Crystal & Space group & System & experiment & Method & Remark & Result \\
\hline
chalcopyrite CuGaSe2 & I-42d & V substituting for Cu, 1 in 10 & undoped CuGaSe2 (chalcopyrite, I-42d): band gap 1.67 eV (direct) & DSH & doubtful & calculated largest gap near E$_{F}$ 1.079 eV \\
triclinic Ag1 F6 Pd1 & No. 2 & substitutional O on the F site (site 1 of 6), 1 out of 36 & - & HSE06 & doubtful: it includes the strain energy of another functional's geometry & substitution energy E$_{sub}$ 2.31 eV \\
tetragonal F2 Mn1 S2 Sr2 & No. 115 & substitutional In on the Mn site, 1 out of 4 & - & PBEsol & - & total spin magnetic moment of the cell 4.074 μB; highest spin magnetic moment among all atomic sites 3.871 μB \\
monoclinic Fe1 Nb1 O6 Sr2 & No. 14 & - & - & PBEsol & not the ground state & highest spin magnetic moment among all atomic sites 3.899 μB \\
hexagonal La1 Pd1 Sn1 & No. 189 & - & - & PBEsol & - & average DOS within approximately ±0.2 eV of the Fermi level 0.310 states/eV per atom \\
tetragonal Ca2 Ge4 Pt3 Zr1 & No. 115 & neutral Pt vacancy (5-fold site), 30-site supercell & - & r2SCAN+SOC & - & average DOS within approximately ±0.4 eV of the Fermi level 0.420 states/eV per atom \\
As2O3 & P21 & sheet, 1 layer & bulk As2O3 (monoclinic, P21/c): band gap 4.0 eV & r2SCAN+D3(BJ) & - & calculated smallest valence-to-conduction band gap at the same k-point 4.369 eV \\
monoclinic As3 Ga5 N1 P1 & No. 8 & - & - & PET-OMat-S+D3(BJ) (machine-learned potential) & - & ΔH$_{f}$ -0.27 eV per atom \\
Ti5Co6Cu & Immm & (001) surface, 6.0 Å film & - & PBEsol & - & average DOS within approximately ±0.2 eV of the Fermi level 1.046 states/eV per atom \\
rhombohedral Cd3 Mg1 S1 Te3(11$\bar{2}$0) & No. 160 & slab thickness = 8.9 Å & - & r2SCAN & - & ionization potential (IP) 5.84 eV \\
monoclinic Cd1 Cl1 O2 Sb1(110) & No. 11 & slab thickness = 13.2 Å & - & SG4 & doubtful: it includes the strain energy of another functional's geometry & E$_{surf}$ 0.37 J m-2 \\
Pd6SnTe2 & I4mm & (100) surface, 4.0 Å film & - & HSE06 & - & average DOS within approximately ±0.2 eV of the Fermi level 0.354 states/eV per atom \\
triclinic V6 W1 & No. 2 & - & - & PBEsol+DMFT & - & calculated bandgap energy 0.00 eV \\
orthorhombic Al2 As3 Ga1(100) & No. 31 & slab thickness = 6.0 Å & - & optB86b-vdW & - & ionization potential (IP) 5.40 eV \\
GeS2 & Fdd2 & C substituting for S (site 1 of 3), 1 in 24 & - & SevenNet-0 (machine-learned potential) & - & substitution energy E$_{sub}$ 4.51 eV \\
SrO2 & Immm & (001) surface, 9.7 Å film & - & r2SCAN+rVV10 & - & calculated bandgap energy 2.35 eV \\
tetragonal Pd6 Ta1 Te1 & No. 123 & neutral C interstitial defect, 32-atom supercell, elemental reference states & - & r2SCAN & - & E$_{form}$ 2.53 eV \\
full-Heusler Co$_{2}$FeAl & - & - & CoFe0.5Al0.5 (Pm-3m): ordered moment 2.68 μB (film, 10 nm, for Fe, 300 K, XMCD sum rules) & HSE06 & - & average DOS within approximately ±0.4 eV of the Fermi level 0.334 states/eV per atom; spin polarization ratio near the Fermi energy -23.05 %; highest spin magnetic moment among all atomic sites 3.154 μB \\
monoclinic Cu2 Ni4 Pd1 & No. 8 & - & - & LDA & - & average DOS within approximately ±0.4 eV of the Fermi level 1.466 states/eV per atom; spin polarization ratio near the Fermi energy -40.73 %; highest spin magnetic moment among all atomic sites 0.499 μB \\
trigonal Ba3 Bi2 O9 Sc1 & No. 164 & neutral Bi vacancy, 30-atom supercell, elemental reference states & - & optB88-vdW & doubtful: it includes the strain energy of another functional's geometry & E$_{form}$ 7.75 eV \\
Nb4Pt & C2/m & - & - & TASK & - & average DOS within approximately ±0.2 eV of the Fermi level 0.727 states/eV per atom \\
monoclinic N2 Rb2 Te1 & No. 15 & neutral Te vacancy, 30-atom supercell, elemental reference states & - & r2SCAN & doubtful & E$_{form}$ 3.53 eV \\
wolframite-type MgWO$_{4}$ & - & substitutional Rh on the Mg site, 1 out of 4 & undoped MgWO4 (wolframite, P2/c): band gap 4.06 eV (direct, optical absorption) & r2SCAN+rVV10 & - & calculated largest gap near E$_{F}$ 1.043 eV; calculated ε(lowest unoccupied) − ε(highest occupied) 0.000 eV \\
triclinic C4 Ge3 Si6 Sn1 & No. 1 & substitutional B on the Si site (site 1 of 6), 1 out of 18 & - & HSE06 & - & average DOS within approximately ±0.4 eV of the Fermi level 0.092 states/eV per atom \\